Simulation summary

SevenNet-0 (machine-learned potential) predicts that TaWMoAs3 in P3m1, No. 156 has a bulk modulus K of 167 GPa.

PET-OMAD-S (machine-learned potential) gives α-LiFeO2-type lithium indate a bulk modulus K of 114 GPa.

PBEsol predicts that half-Heusler HfNiSi has a bulk modulus K of 168 GPa.

PET-OMAD-S (machine-learned potential) predicts that Heusler YPd2Sn has a bulk modulus K of 115 GPa.

MACE-MPA-0 (machine-learned potential) predicts that TiNbCN in Pmm2, No. 25 has a bulk modulus K of 275 GPa.

PBEsol predicts that TiTaW2 in P4/mmm has a bulk modulus K of 236 GPa.

PBEsol gives diamond-cubic Ge in Fd-3m (+0.75% biaxial strain in the (001) plane) a bulk modulus K of 65 GPa. Experimentally, unstrained Ge (diamond, Fd-3m) has a bulk modulus of 77.2 GPa (298 K).

r2SCAN predicts that RuCu2Al in P-3m1, No. 164 has a bulk modulus K of 179 GPa.

PBEsol gives zinc-blende gallium monoarsenide (at a pressure of 1.5 GPa) a bulk modulus K of 77 GPa. As measured, GaAs (F-43m) at ambient pressure has a bulk modulus of 75.5 GPa.

PET-OMat-S (machine-learned potential) predicts that TiMoN2 in P-6m2, No. 187 has a bulk modulus K of 313 GPa.

MACE-MPA-0 (machine-learned potential) gives ordered Ta0.5Nb0.5Mo in Fm-3m, No. 225 a bulk modulus K of 263 GPa.

LDA predicts that Rb2O6IBr in R3m has a bulk modulus K of 35 GPa.

PBEsol predicts that yttrium platinum bismuth (YPtBi) in F-43m, No. 216 has a bulk modulus K of 99 GPa.

PET-MAD-S 1.6 (machine-learned potential) gives TiWRuC in P-6m2, No. 187 a bulk modulus K of 254 GPa.

PBEsol gives NaNO2 in Imm2 a bulk modulus K of 27 GPa. Experiment gives it a bulk modulus of 21.9 GPa (single crystal, X-ray diffraction in a diamond anvil cell).

LDA predicts that RhCuAl2 in Fm-3m has a bulk modulus K of 183 GPa.